First-principles data

r2SCAN meta-GGA predicts that WMo2Pt in Amm2 has an atomic volume of 15 A^3/atom. MACE-MPA-0+D3(BJ) (machine-learned potential) predicts that AgZnInSe3 in Cm, no. 8 has an atomic volume of 26 A^3/atom. r2SCAN meta-GGA predicts that CsB3S5 in P1, no. 1 (-3% uniaxial deformation along [100]) has an atomic volume of 24 A^3/atom. rev-vdW-DF2 gives MoSeTe in Pm, no. 6 (-1.5% (001) biaxial strain) an atomic volume of 23 A^3/atom. DFT (PBEsol) predicts that orthorhombic CsPbBr3 in Pnma (+1% uniaxial strain along [001]) has an atomic volume of 37 A^3/atom. As measured, unstrained CsPbBr3 (Pnma) has a volume of 39.66 Å³/atom (293 K, diffraction). DFT (PBEsol) predicts that MgZn3STe3 in Amm2, no. 38 (+1% uniaxial deformation along [100]) has an atomic volume of 27 A^3/atom. GFN1-xTB (tight binding) gives Mo3NbSe8 in P-6m2, no. 187 (remark: doubtful: it relaxed to a cell whose proportions differ from the given one's by over 8%) an atomic volume of 19 A^3/atom. r2SCAN meta-GGA gives MgCu5S3Te3 in P3m1, no. 156 an atomic volume of 22 A^3/atom.